Simulation summary

We ran the study of doping limits (r2SCAN, against HSE06's band edges) on CuIn3P2Te2 in Fmm2 and found that its p-type doping limit above the valence-band top is 0.54 eV, its n-type doping limit below the conduction-band bottom is -0.04 eV and its lower doping limit is -0.04 eV. When Cu2TeSe3 in Cc is calculated with HSE06+D3, the formation energy is -0.10 eV per atom. When BaSrLuBiO6 in Pc is calculated with G0W0 from r2SCAN, the calculated excess of the least direct gap over the band gap by G0W0, before the exciton is 0.29 eV. We ran r²SCAN on LiTi2O4 in C2/m and found that its largest atomic moment is 0.23 μB, its magnetisation is 0.00 T and its lead of parallel spins over the best other order is -14 meV per magnetic atom. When orthorhombic Cr2Mo3O12 in Pbcn is calculated with r2SCAN+U, the calculated least direct gap is 2.96 eV. When LiCdInSe3 in P21 is calculated with r2SCAN+rVV10, the density is 4.88 g/cm³, the energy above competing phases is 1 meV/atom and the cohesive energy is 3.21 eV/atom. We ran an independent-particle absorption spectrum (r2SCAN, shifted to HSE06's gap) on wurtzite-stannite Cu2MgSiS4 (gap: HSE06, wavelength: 589, thickness: 500) and found that its calculated height of the onset of absorption above the band gap is 0.25 eV, its refractive index at 589 nm is 2.50 and its birefringence at 589 nm is 0.070. We ran r²SCAN on LiLaNi in Cmcm and found that its formation energy is -0.16 eV per atom. When LiRh in Pm-3m is calculated with r²SCAN, the formation energy is 0.07 eV per atom. When TlInS2-III is calculated with HSE06, the calculated band gap is 0.88 eV. As measured, TlInS2 (layered, C2/c) has a band gap of 2.28 eV (fundamental absorption edge). When BaZnOTe in P63mc is calculated with r²SCAN, the net magnetic moment is 0.00 μB per atom. We ran r²SCAN on Sc2BiP in P63/mmc and found that its formation energy is -1.24 eV per atom.